DFT results

We ran PET-MAD-S 1.6 (machine-learned potential) on FrTl2TaO4 (I-42m) and found that its volume is 22.9 Å³/atom.

Experiment gives Sr2Pb (Pnma) a volume of 38.47 Å³/atom (diffraction). We ran WC on Sr2Pb (Fm-3m) and found that its volume is 42.4 Å³/atom.

When the lanthanum cobalt boride LaCo2B2 (I4/mmm) is calculated with BEEF-vdW, the volume is 13.3 Å³/atom.

When the cesium thallium fluoride Cs3TlF4 (R3m) is calculated with r2SCAN-L, the volume is 26.1 Å³/atom.

When Mg2STe4Zn3 (R3m) is calculated with r2SCAN+SOC, the volume is 28.7 Å³/atom.

When the silver lead selenide Ag2Pb2Se3 (C2/m) is calculated with BLYP (remark: doubtful: it relaxed to a cell whose proportions differ from the given one's by over 8%), the volume is 31.5 Å³/atom.

Measurements on Mg2SiO4 (Pnma) at ambient pressure find a volume of 10.37 Å³/atom (295 K, diffraction). When Mg2SiO4 (magnesium orthosilicate) (Cmc2_1) (at 10 GPa) is calculated with PBEsol, the volume is 8.3 Å³/atom.

When intermetallic Rh3Cd (P6_3/mmc) is calculated with HSE06, the volume is 14.9 Å³/atom.

When PbZn4SSe4 (R3m) is calculated with vdW-DF3-opt1, the volume is 24.2 Å³/atom.

Experiment gives unstrained Nb3Au (Pm-3n) a volume of 17.56 Å³/atom (diffraction). When Nb3Au (Pm-3n) (-0.5% biaxial strain in the (110) plane) is calculated with r2SCAN, the volume is 17.7 Å³/atom.

When the magnesium mercury zinc oxide Mg2HgZn3O6 (P3m1) is calculated with r2SCAN, the volume is 12.6 Å³/atom.

Experiment gives Li2ZnCl4 (Fd-3m) a volume of 19.77 Å³/atom (diffraction). We ran r2SCAN on Li2ZnCl4 (lithium tetrachlorozincate) (P-42m) and found that its volume is 22.7 Å³/atom.

Experimentally, Cs2HgSe2 (Pbam) has a volume of 39.83 Å³/atom (100 K, diffraction). We ran LDA on the cesium mercury selenide Cs2HgSe2 (I4/mmm) and found that its volume is 43.3 Å³/atom.

When the barium strontium zinc germanide BaSrZn2Ge2 (P-3m1) is calculated with MACE-MPA-0 (machine-learned potential), the volume is 26.8 Å³/atom.

When Mo2RuNi (Pmm2) is calculated with HSE06, the volume is 13.6 Å³/atom.

We ran SOGGA11 on KRbSeTe (P3m1) and found that its volume is 52.8 Å³/atom.